First-principles data

Crystal	Space group	Case	experiment	Theory	Remark	Result
ScTiN₂	Pmmn, no. 59	+2% axial strain in the [010] direction	-	PBE	-	maximum distance from Sc to its first-shell neighbors 2.240 Å; mean lateral strain ε_lat -0.357 %
GeSi₂O₆	C2, no. 5	-	-	LDA	-	effective mass of electrons 0.59 m0
IrBi₂	P2₁/c, no. 14	-	-	SevenNet-l3i5 (machine-learned potential)	-	mean atomic volume 25.7 A^3/atom
B2 ScRu	-	-	-	PBEsol	without LO-TO splitting	highest optical phonon frequency at Γ 220 1/cm
CaTiO3	P4mm	-	-	PBEsol	doubtful	m_h* (harmonic average over directions) 1.381 m0
ZrGeO4	I-4m2	+1.5% biaxial strain in the (110) plane	unstrained ZrGeO4 (I41/a): volume = 10.41 Å³/atom (diffraction)	r2SCAN	-	mean atomic volume 12.6 A^3/atom
In₂GeSiO₇	Cm, no. 8	(001) biaxial strain, ε = -1.5%	-	GW (G₀W₀@PBE)	-	calculated smallest direct gap 4.517 eV
dhcp Co	P6₃/mmc, no. 194	-	Co (phase not stated): ordered moment = 1.71 μB (for Co, net of 3d and 4s parts, neutron diffraction)	r2SCAN+rVV10	-	DOS near E_F (about ±0.2 eV) 0.691 states/eV per atom; mean Fermi velocity ⟨v_F⟩ 4.031 10⁵ m/s; degree of spin polarisation around E_F -64.28 %; largest local spin magnetic moment μ_spin 1.852 Bohr magnetons